Calculations on HfZr3O8 (space group P-4m2) (+1.6% biaxial strain in the (110) plane) with revPBE yield a calculated E_gap of 4.1 eV.
With HSE06@PBE, we obtain for wurtzite CdSe a calculated E_gap of 1.5 eV. When it is measured, the band gap is 1.75 eV (wurtzite, 298 K).
Calculations on InGaS2 (space group R3m, No. 160) (lattice parameters set to InGaSe2 values) with HSE06@PBE yield a calculated E_gap of 1.0 eV.
With PBEsol0, we obtain for rhombohedral BaTiO3 ((0001) in-plane biaxial strain of +1.5%) a calculated E_gap of 4.6 eV. As measured, unstrained BaTiO3 (tetragonal, P4mm) has a band gap of 3.2 eV (approximate).
With LAK, we obtain for Ta2Co (space group I4/mcm) a calculated E_gap of 0.0 eV. Measurements on Ta2Co (I4/mcm) find a band gap of 0 eV (C16, a metal, no gap).
With HSE06@PBE, we obtain for WSSe (space group P-3m1, No. 164) a calculated E_gap of 1.2 eV. In the lab, WSSe (P3m1) shows an optical gap of 1.89 eV (film, 1 layer, 4 K, reflectance contrast and photoluminescence).
With PBEsol, we obtain for Ta2CN (space group Imm2, No. 44) (Imm2 chemical order, 62% hetero-pairs) a calculated E_gap of 0.0 eV.
Calculations on Ge2As2Te5 (space group P-3m1, No. 164) ((0001) in-plane biaxial strain of -1.6%) with rev-vdW-DF2 yield a calculated E_gap of 0.3 eV.
Calculations on HgGa2Te4 (space group I-4, No. 82) with HSE06@PBE yield a calculated E_gap of 1.3 eV.
With HSE06, we obtain for In2Ga2SSe3 (space group P3m1, No. 156) ((0001) biaxial strain, ε∥ = -3%, ε⊥ = 0) a calculated E_gap of 1.8 eV.
With LDA, we obtain for GeBr4 (space group P-43m, No. 215) ((001) in-plane biaxial strain of +3%) a calculated E_gap of 2.2 eV.
With PBE0, we obtain for cubic ScN (remark: doubtful: the step to a band edge, which was taken from another method's bands, may not hold here) a calculated E_gap of 1.6 eV. Experiment gives it a band gap of 0.9 eV.
Calculations on a sheet of VHfS2Se2 (+1% uniaxial strain along the shortest lattice vector) with PW91 yield a calculated E_gap of 0.0 eV.
Calculations on Mo2Co2NiSi4 (space group P3m1, No. 156) ((0001) in-plane biaxial strain of +3%) with revPBE yield a calculated E_gap of 0.0 eV.
With HSE03, we obtain for Y3TiO6 (space group P-62m, No. 189) ((0001) biaxial strain, ε∥ = +2%, ε⊥ = 0) a calculated E_gap of 0.0 eV.
With PBE, we obtain for CdHg3Te4 (space group P-4m2, No. 115) a calculated E_gap of 0.0 eV.
With r2SCAN, we obtain for AuAlSn2O6 (space group Pmm2) (at 5 GPa) a calculated E_gap of 0.0 eV.
With LDA, we obtain for rutile MoO2 (space group P42/mnm) a calculated E_gap of 0.0 eV.
With r2SCAN+rVV10, we obtain for Al4B4N7Sb (space group Pmm2, No. 25) a calculated E_gap of 0.0 eV.
Calculations on B6N5P (space group R3, No. 146) ((0001) in-plane biaxial strain of -2.4%) with GFN1-xTB (tight binding) yield a calculated E_gap of 6.4 eV.
With PBE, we obtain for Ge2BiSbTe5 (space group Cm, No. 8) ((001) in-plane biaxial strain of +1.6%) (remark: doubtful) a calculated E_gap of 0.0 eV.
Calculations on KLaTi2O6 (space group Fm-3m) with AM05 yield a calculated E_gap of 1.8 eV.
With PBEsol, we obtain for In3AlAs4 (space group P3m1, No. 156) (remark: doubtful: the gap is so narrow that the bands may be crossed or inverted) a calculated E_gap of 0.0 eV.
With HSE06@PBE, we obtain for Al3GaSb2As2 (space group Fmm2, No. 42) ((001) biaxial strain, ε∥ = +1.6%, ε⊥ = 0) a calculated E_gap of 1.0 eV.
Calculations on SnS2 (space group I-42d, No. 122) with HSE06@PBE yield a calculated E_gap of 2.5 eV. Experiment gives SnS2 (P-3m1) a band gap of 2.28 eV (single crystal, p-type, halogen-free vapor transport, 5% excess sulfur).
Calculations on Au2S (space group Pn-3m, No. 224) (under 6 GPa) with HSE06 yield a calculated E_gap of 2.6 eV.
With PBE, we obtain for Pb2TiZrO6 (space group P4/mmm, No. 123) a calculated E_gap of 1.7 eV.
Calculations on SnGeSeTe (space group R3m, No. 160) (+3% [0001] uniaxial strain) with HSE06@PBE yield a calculated E_gap of 0.7 eV.
Calculations on BiNbO4 (space group Pnna, No. 52) with HSE06@PBE yield a calculated E_gap of 4.6 eV. Measurements on it find an optical gap of 3.08 eV (at an unstated temperature, by diffuse reflectance, on a polycrystal).
With GLLB-SC, we obtain for Tl3AsS3 (space group R3m, No. 160) (shear strain of +4.5% between the [0001] and [11-20] directions) a calculated E_gap of 1.7 eV.
Calculations on RbKMg2F6 (space group Fm-3m, No. 225) with HSE06@PBE yield a calculated E_gap of 9.6 eV.
With LDA, we obtain for In7NP6 (space group Imm2) a calculated E_gap of 0.0 eV.